First-principles data

When rhombohedral InAl3AsSb3 [R3m] is calculated with r2SCAN meta-GGA, the wavenumber of the lowest-lying optical phonon at the Brillouin zone centre (negative if imaginary) is 35.29 cm^-1, the lattice thermal conductivity (κxx + κyy + κzz)/3 at 300 K is 14.72 W m⁻¹ K⁻¹, the κ_lat ⊥ c at 300 K is 17.85 W m⁻¹ K⁻¹ and the directionally averaged lattice thermal conductivity at 300 K without isotope scattering is 14.89 W m⁻¹ K⁻¹. When tetragonal ScAu4 [I4/m] (uniaxial strain ∥ [110]: +2.4%) is calculated with SG4, the wavenumber of the lowest-lying optical phonon at the Brillouin zone centre (negative if imaginary) is 78.51 cm^-1. When orthorhombic In2AlP3 [C2221] is calculated with DFT (PBEsol), the wavenumber of the lowest-lying optical phonon at the Brillouin zone centre (negative if imaginary) is 63.68 cm^-1, the lattice thermal conductivity (κxx + κyy + κzz)/3 at 300 K is 25.75 W m⁻¹ K⁻¹ and the directionally averaged lattice thermal conductivity at 300 K without isotope scattering is 25.82 W m⁻¹ K⁻¹. We ran r2SCAN meta-GGA on CdZn4Se5 [R3m] (-1.5% biaxial strain in the (0001) plane) and found that its wavenumber of the lowest-lying optical phonon at the Brillouin zone centre (negative if imaginary) is 29.99 cm^-1. When triclinic AlPS3Se [P1] is calculated with r2SCAN meta-GGA, the wavenumber of the lowest-lying optical phonon at the Brillouin zone centre (negative if imaginary) is 82.82 cm^-1, the mean high-frequency relative permittivity is 4.993 and the directionally averaged long-wavelength refractive index is 2.235. We ran r2SCAN meta-GGA on CdSb-type ZnAs (pressure: 12 GPa) and found that its wavenumber of the lowest-lying optical phonon at the Brillouin zone centre (negative if imaginary) is 50.17 cm^-1, its lattice thermal conductivity (κxx + κyy + κzz)/3 at 300 K is 4.984 W m⁻¹ K⁻¹ and its directionally averaged lattice thermal conductivity at 300 K without isotope scattering is 5.020 W m⁻¹ K⁻¹. In experiments on ZnAs (Pbca) at ambient pressure, the thermal conductivity is 2 W/(m K) (295 K, total conductivity measured at 2-400 K). When rhombohedral Cd5ZnSSe5 [R3] is calculated with DFT (PBEsol), the wavenumber of the lowest-lying optical phonon at the Brillouin zone centre (negative if imaginary) is 35.96 cm^-1. We ran SOGGA on rhombohedral MgCdO2 [R3m] (pressure: 2 GPa) and found that its wavenumber of the lowest-lying optical phonon at the Brillouin zone centre (negative if imaginary) is 76.33 cm^-1. When tetragonal H [I4/mmm] (pressure: 2 GPa) is calculated with DFT-LDA, the wavenumber of the lowest-lying optical phonon at the Brillouin zone centre (negative if imaginary) is 258.0 cm^-1. We ran DFT (PBEsol) on rhombohedral MgTaN2 [R-3m] and found that its wavenumber of the lowest-lying optical phonon at the Brillouin zone centre (negative if imaginary) is 212.1 cm^-1. When tetragonal NaIn3 [I4/mmm] is calculated with DFT (PBEsol), the wavenumber of the lowest-lying optical phonon at the Brillouin zone centre (negative if imaginary) is 69.13 cm^-1. We ran PET-OMat-S (machine-learned potential) on tetragonal ZrIr2Zn [P4/mmm] (under biaxial strain of +1.5% in the (110) plane, other dimensions fixed) and found that its wavenumber of the lowest-lying optical phonon at the Brillouin zone centre (negative if imaginary) is 108.0 cm^-1.